{"compound": "ThCr2B6", "space_group": "Immm", "method": "r²SCAN", "volume [Å³ per atom]": 9.4, "observed": "volume 9.67 Å³/atom (diffraction)"}
{"compound": "Cd2Ge2As3P", "space_group": "C2", "method": "r²SCAN", "volume [Å³ per atom]": 24.5}